Simulation summary

Pb<sub>3</sub>CdZr<sub>5</sub> (space group #193) / r²SCAN / volume per atom: 22.7 Å3/atom
yavapaiite-type BaZrP<sub>2</sub>O<sub>8</sub> / r2SCAN+rVV10 / volume per atom: 14.7 Å3/atom
HfCa<sub>2</sub>O<sub>4</sub> (space group #55) / r²SCAN / volume per atom: 13.1 Å3/atom
GaFe<sub>2</sub> (space group #62) / r²SCAN / volume per atom: 12.4 Å3/atom
zinc-blende InP / HSE06 / volume per atom: 25.7 Å3/atom [experimental value: volume = 25.41 Å³/atom (diffraction)]
Cu2CdGeTeSe3 (space group Cm) / r2SCAN+rVV10 / volume per atom: 24.1 Å3/atom
La<sub>2</sub>CaH<sub>8</sub> (space group #71) / r²SCAN / volume per atom: 11.6 Å3/atom
Mn2Co3Si (space group Cmmm) / r²SCAN / volume per atom: 11.2 Å3/atom